We ran PET-MAD-S 1.6 (machine-learned potential) on the neutral Li_i defect in GaAlSb2 (space group Pm, #6) (24-atom cell, from the pure elements) and found that its ΔEf is -0.59 eV.

When As substituting for Ge in Y2Al2GeSi (space group C2/m) (25% As) is calculated with r²SCAN, the N(E) within ~0.4 eV of EF is 0.270 states/eV per atom.

When the Nb_Mo defect (next to 8 Al and 4 Mo) in Mo3Al5 (space group Pmmm, #47) (16.7% Nb) is calculated with LAK, the N(E) within ~0.4 eV of EF is 0.549 states/eV per atom.

We ran LDA on a nanosheet of MgSnBr6 and found that its IP is 7.51 eV.

We ran LDA on Cd substituting for Ga in Li2AuGa (space group F-43m) (1 in 8) and found that its N(E) within ~0.4 eV of EF is 0.297 states/eV per atom.

When TeO3 (space group R-3c) is calculated with PBE (remark: doubtful), the heat of formation is -0.81 eV per atom. Experiment gives it a formation enthalpy of -348 kJ/mol (298 K).

When CoNiO3 (space group R3c, #161) is calculated with SevenNet-l3i5 (machine-learned potential), the polycrystalline transverse sound velocity is 2.521 km s⁻¹ and the θD from the mean sound velocity is 405.5 K.

When a nanosheet of Sn2Si2S2Te5Se is calculated with PBEsol, the heat of formation is -0.12 eV per atom.

We ran LDA (VWN) on α-Ti (space group P63/mmc, #194) and found that its N(E) within ~0.2 eV of EF is 1.142 states/eV per atom and its ⟨vF⟩ is 2.465 10⁵ m/s.

When a thin (001)-oriented layer of MgSiO3 (about 7 Å thick, with Se for the outermost O) is calculated with WC, the E_vac − E_CBM is 3.95 eV.

When a Cu2Zn(001) slab (space group Cmcm, #63) (9.2 Å film) is calculated with revPBE+D3(BJ), the workfunction is 4.41 eV.

When the O_N defect (site 1 of 2) in Hf5C2N3 (space group C2/m, #12) (1 in 9) is calculated with r²SCAN, the N(E) within ~0.4 eV of EF is 0.222 states/eV per atom.

We ran PBE+D3 on InAlTe3 (space group R-3) (remark: doubtful) and found that its N(E) within ~0.4 eV of EF is 0.075 states/eV per atom.

We ran PBEsol on a neutral Sb vacancy in CsMnSb (space group P4/nmm) (24-atom cell) and found that its mean radial shift ⟨Δr⟩ of the defect's first neighbours (negative if inward) is -0.261 Å and its maximum change in position of a host atom is 0.329 Å.

When CsRbSnCl6 (space group F-43m) is calculated with PBE, the heat of formation is -1.56 eV per atom.

We ran PBE on the In_Zn defect (site 5 of 6) in Zn6S5Se (space group P3m1, #156) (1 in 18) (remark: doubtful: it includes the strain energy of another functional's geometry) and found that its ΔE_sub is 1.59 eV.

We ran PBEsol on the neutral V_O defect in Sr2TiNbO6 (space group Fm-3m, #225) (30-atom cell) and found that its N(E) within ~0.4 eV of EF is 0.300 states/eV per atom.

When the Ge_Al defect (4-fold site) in a sheet of CuAl2S4 (1 in 8) is calculated with MACE-MPA-0 (machine-learned potential), the ΔE_sub is 2.65 eV.

We ran SCAN on the (001) surface of B-Ta2O5 (space group C2/c) (13.4 Å film) and found that its IP is 8.77 eV.

When TiHfCN (space group P4mm) is calculated with PBEsol, the C33 is 558.8 GPa, the C44 is 179.8 GPa and the νH is 0.203. Experiment gives TiHfCN (alloy, Fm-3m) a Poisson's ratio of 0.21 (sound velocity).

When the neutral H_i defect in MgCdZnO3 (space group Cm, #8) (under +1% of biaxial strain in the (11-20) plane, 24-atom cell, from the pure elements) is calculated with LDA (remark: doubtful: it includes the strain energy of another functional's geometry), the ΔEf is 0.67 eV.

We ran r2SCAN+D3(BJ) on a NaBiSe2(11-20) slab (space group R3m, #160) (9.8 Å film) and found that its IP is 5.40 eV.

We ran r²SCAN on the Nb_W defect (site 2 of 2) in WMoS2Se2 (space group P3m1, #156) (1 in 8) and found that its calculated max. energy gap near EF is 0.270 eV and its calculated HOMO-LUMO energy gap ΔEHL is 0.000 eV. Measurements on WMoS2Se2 (alloy, P63/mmc) find an optical gap of 1.74 eV (nanostructure, UV-Vis absorbance).

When InGa5P6 (space group Cm, #8) is calculated with PBEsol, the mh* (harmonic average over directions) is 0.197 mₑ, the Voigt–Reuss–Hill shear modulus is 48.38 GPa and the Hill-averaged Young's modulus is 121.1 GPa.

We ran rev-vdW-DF2 on a nanosheet of InBr (space group Cmcm, #63) (2 layers) and found that its IP is 4.63 eV.

When a neutral In vacancy in InGaSSe (space group R3m) (28-atom cell, from the pure elements) is calculated with MACE-MPA-0 (machine-learned potential) (remark: doubtful: it includes the strain energy of another functional's geometry), the ΔEf is 1.79 eV.

When Pb2SSe (space group P4mm, #99) is calculated with PET-OMAD-S (machine-learned potential), the average volume per atom is 27.1 Å³ per atom.

When CoAsP (space group P21) is calculated with PBE, the lattice parameter a is 5.753 Å, the length of lattice vector b is 5.736 Å, the cell length c is 5.816 Å, the density ρ is 6.304 g/cm³, the mean NN distance is 2.273 Å and the ∠(a, c) of the conventional cell is 115.2 °.

We ran r2SCAN+SOC on SnCdSeTe (space group R3m) (remark: doubtful) and found that its N(E) within ~0.2 eV of EF is 0.089 states/eV per atom.

When TlTaS3 (space group Pnma) is calculated with PBE, the calculated lowest direct band-gap energy E_dir is 0.612 eV. When it is measured, the optical gap is 0.78 eV (at an unstated temperature).

We ran PBEsol+D3 on the neutral V_Si defect in SnSi2O6 (space group C2/c, #15) (36-atom cell) and found that its net μ_spin per cell is 4 μB and its highest spin moment of any atom is 1.210 μB.

We ran r2SCAN+rVV10 on In2GaB3N6 (space group P-6, #174) (remark: doubtful: it includes the strain energy of another functional's geometry) and found that its alloy formation enthalpy from the P63/mcm parent compounds InB2N3 and InGa2N3 is 105.9 meV per atom.